Simulation summary

Task: estimate the Boltzmann equation in PET-OMat, on a structure that the potential relaxed and DFT didn't result for tetragonal MnPd₅S [P4/mmm] (temperature: 300) (remark: without scattering by electrons or spins; metallic, and in good metals electrons carry most of the heat; the lattice part leaves out scattering by electrons, so may be too high).
Answer: κph,b (300 K, MLIP + BTE) 3.00 W m⁻¹ K⁻¹ and κL along c at 300 K (MLIP-BTE) 1.27 W m⁻¹ K⁻¹

Task: estimate the r2SCAN result for cubic AuRuSc₂ [Fm3̄m].
Answer: net magnetic moment μ 0.00 μB per atom

Task: estimate the isotropic Eliashberg theory in r²SCAN result for orthorhombic Ni₃Si₂Sr₂ [Pmma].
Answer: superconducting critical temperature Tc (isotropic Migdal–Eliashberg, r2SCAN, with any spin–orbit coupling correction) 1.2 K

Q: What does the Bethe-Salpeter equation (on r²SCAN's bands) give for zircon-type O₄ScV?
A: The Eb^BSE (lowest singlet exciton) is 0.743 eV, the E(S1) − E(T1) is 365.9 meV, the f_osc (first bright exciton, optimal polarization) is 5.09 per nm³, the total oscillator strength f_tot of the first bright exciton is 1.70 per nm³, the energy difference ΔE between the first non-dark singlet state and the lowest singlet state is 319 meV and the splitting between the lowest singlet and the lowest bright exciton is 319 meV.

Q: What does HSE06+D3 give for rhombohedral ordered Cd₀.₈Zn₀.₂S [R3m]?
A: The V/N is 23.4 Å3/atom.

Task: estimate the r2SCAN result for ScRh3 [Pm-3m].
Answer: formation energy -0.65 eV atom⁻¹
When it is measured, the formation enthalpy is -207 kJ/mol (give or take 0.015, by direct synthesis calorimetry).

Q: What does Meep, on r²SCAN+rVV10 give for Sc3Se3S [I4132]?
A: The extinction ratio of the wire grid at 193 nm is 24.3 dB and the WGP transmission T (λ = 193 nm) is 28 %.

Q: What does HSE06, with r²SCAN's spin-orbit correction and a shift set by hand give for orthorhombic Ca₂O₄Sn [Pbam] (wavelength: 203, thickness: 2000, diameter: 50, bias: 3, gap: HSE06, bands: semilocal, shift: 1.24) (remark: with an input set by hand)?
A: The theoretical band gap energy Eg of the photodiode material is 5.74 eV.

Task: estimate the r²SCAN+rVV10 result for rhombohedral La₃ScSe₆ [R3̄].
Answer: formation energy -2.19 eV atom⁻¹

Task: estimate the Boltzmann equation in the hybrid HSE06, with Rb's mass set to 268 result for orthorhombic MoO₆RbSb [Ima2] (temperature: 300, mass of: Rb, mass: 268.0).
Answer: off-diagonal share of the phonon thermal conductivity at 300 K in an HSE06 BTE calculation with the mass of one atomic species changed 19.98 %, four-phonon scattering fraction for heat-carrying phonons at 300 K (BTE, HSE06, one element's mass changed) 9.3 %, 50% heat accumulation mean free path Λ50 at 300 K from the Boltzmann transport equation (HSE06, mass substitution on one element) 4.0 nm, a-axis phonon thermal conductivity κph at T = 300 K from HSE06 Boltzmann transport with one element's mass artificially changed 2.48 W m⁻¹ K⁻¹, lattice thermal conductivity along the b axis at 300 K from the Boltzmann transport equation in HSE06 with the atomic mass of one element changed 1.95 W m⁻¹ K⁻¹ and lattice thermal conductivity along the c axis at 300 K (BTE, HSE06) with the atomic mass of one element altered 1.41 W m⁻¹ K⁻¹

Task: estimate the G0W0 from r²SCAN, with spin-orbit coupling where it matters, at 300 K result for hexagonal Rb₃Se₂Te [P6̄2m].
Answer: n-type DOS effective mass md* at the G₀W₀ level 3.03 mₑ

Task: estimate the r2SCAN result for HfGeSe [P4/nmm].
Answer: V/N 18.8 Å3/atom
Experiment gives HfGeSe (P4/nmm) a volume of 18.61 Å³/atom (diffraction).